Calculated properties

AgAlGaS$_3$Br (Cm, monoclinic), SL with (m, n) = (1, 1) by HSE06 → computed band gap 2.7 eV
Ni$_8$N (Fm$\bar{3}$m, cubic) by HSE06 → computed band gap 0.0 eV
Hf$_2$CSe (R3m, rhombohedral) by HSE06 → computed band gap 0.0 eV
Mg3ZnS4 (P-43m) by evGW@r2SCAN → computed band gap 5.2 eV
rhombohedral BiAlO$_3$ by mTASK → computed band gap 4.4 eV
Sr$_2$Ag$_2$Pd$_2$ZnGe$_3$ (P$\bar{4}$m2, tetragonal), SL with (m, n) = (1, 1) by HSE06 → computed band gap 0.0 eV
hcp Au (P6$_3$/mmc, hexagonal) by LDA → computed band gap 0.0 eV [expt.: Au (Fm-3m): band gap = 0 eV (a metal, no gap)]
TaCuNiPd (Pmm2, orthorhombic), SL with (m, n) = (2, 2) by r2SCAN → computed band gap 0.0 eV
BaSrPb$_4$ (P2$_1$/m, monoclinic), SL with (m, n) = (2, 2) by r2SCAN → computed band gap 0.0 eV
Cu$_2$C$_2$N$_2$SeS (P3m1, trigonal), SL with (m, n) = (1, 1) by HSE06 → computed band gap 3.0 eV
KNaNb2O6 (P4mm), 2 + 2 superlattice by HSE06 → computed band gap 2.9 eV
ZrTiCl4Br4 (P2), 1 + 1 superlattice by SCAN0 → computed band gap 4.1 eV